{"compound": "tin hafnium oxide (SnHfO3)", "space_group": "#160", "method": "r2SCAN", "cell volume per atom [Å³/atom]": 14.4}
{"compound": "C40 tungsten disilicide", "method": "HSE06", "cell volume per atom [Å³/atom]": 13.3, "experimental value": "WSi2 (I4/mmm): volume = 13.48 Å³/atom (diffraction)"}
{"compound": "V-Au compound VAu", "space_group": "#10", "method": "r²SCAN+rVV10", "cell volume per atom [Å³/atom]": 15.0}
{"compound": "TiS2", "space_group": "P63mc", "method": "r²SCAN+D3(BJ)-ATM", "cell volume per atom [Å³/atom]": 19.6, "experimental value": "TiS2 (C2/m): volume = 39.12 Å³/atom (diffraction)"}
{"compound": "Ag3CeBi2", "space_group": "P-3m1", "method": "r2SCAN", "cell volume per atom [Å³/atom]": 25.0}
{"compound": "Ga6P2AsSb3", "space_group": "#156", "system": "+2.4% [0001] uniaxial strain", "method": "r2SCAN", "cell volume per atom [Å³/atom]": 25.3}
{"compound": "Mg-Pd-Al compound Mg2Pd2Al", "space_group": "#12", "method": "MACE-MPA-0 (machine-learned potential)", "cell volume per atom [Å³/atom]": 17.7}
{"compound": "Lu-Mg-Pd-Zn compound LuMg5Pd3Zn3", "space_group": "#44", "method": "SOGGA", "cell volume per atom [Å³/atom]": 16.8}
{"compound": "In2Sb2SeSTe4", "space_group": "Cm", "method": "LDA", "cell volume per atom [Å³/atom]": 28.4}
{"compound": "mercury selenide", "space_group": "#62", "system": "-1.5% isotropic strain within the (100) plane", "method": "LDA", "cell volume per atom [Å³/atom]": 24.7, "experimental value": "unstrained HgSe (F-43m): volume = 28.15 Å³/atom (diffraction)"}
{"compound": "monocalcium aluminate", "space_group": "#182", "method": "r2SCAN", "cell volume per atom [Å³/atom]": 13.3, "experimental value": "CaAl2O4 (P21/c): volume = 12.76 Å³/atom (diffraction)"}
{"compound": "ScTaO4", "space_group": "C2/m", "method": "SevenNet-l3i5 (machine-learned potential)", "cell volume per atom [Å³/atom]": 14.0}
{"compound": "NaRhSe2", "space_group": "R-3m", "method": "r2SCAN", "cell volume per atom [Å³/atom]": 20.4}
{"compound": "Mg-Ir-Rh-Sn compound Mg4IrRhSn2", "space_group": "#187", "method": "MS-PBEl", "cell volume per atom [Å³/atom]": 19.3}
{"compound": "aluminum titanium oxide (Al4TiO8)", "space_group": "#12", "method": "SevenNet-0 (machine-learned potential)", "cell volume per atom [Å³/atom]": 10.5}
{"compound": "ordered W0.75Mo0.25S0.5Se1.5", "space_group": "#156", "system": "+1.5% isotropic strain within the (0001) plane", "method": "GFN1-xTB (tight binding)", "remark": "doubtful: it relaxed to a cell whose proportions differ from the given one's by over 8%", "cell volume per atom [Å³/atom]": 19.0}
{"compound": "Ba2AgAuSb2", "space_group": "Pc", "method": "PBEsol", "cell volume per atom [Å³/atom]": 30.4}
{"compound": "In3BP3Sb", "space_group": "#38", "method": "r2SCAN", "cell volume per atom [Å³/atom]": 23.8}
{"compound": "lead tin zinc selenide (PbSn2ZnSe4)", "space_group": "#8", "method": "MACE-MPA-0 (machine-learned potential)", "cell volume per atom [Å³/atom]": 28.9}
{"compound": "Sr3AlO", "space_group": "Pm-3m", "method": "LAK", "cell volume per atom [Å³/atom]": 28.0}
{"compound": "Sc-Pd-Ni compound Sc3Pd2Ni", "space_group": "#123", "method": "SG4", "cell volume per atom [Å³/atom]": 16.8}
{"compound": "strontium titanium oxide (Sr4Ti3O10)", "space_group": "#139", "system": "+1.6% isotropic strain within the (110) plane", "method": "PBEsol", "cell volume per atom [Å³/atom]": 12.7}
{"compound": "zirconium carbide (Zr3C2)", "space_group": "#164", "system": "+1.5% isotropic strain within the (11-20) plane", "method": "r2SCAN", "cell volume per atom [Å³/atom]": 16.1}
{"compound": "fluorite-type CuAl2", "space_group": "Fm-3m", "method": "r2SCAN", "cell volume per atom [Å³/atom]": 15.7, "experimental value": "CuAl2 (I4/mcm): volume = 14.96 Å³/atom (diffraction)"}